Calculated properties

According to r2SCAN, antifluorite Na2O has a volume per atom of 13.8 Å^3/atom. Measurements on it find a volume of 14.25 Å³/atom (diffraction). At the r²SCAN+SOC level, C3Si2Ta in #156 shows a volume per atom of 11.6 Å^3/atom.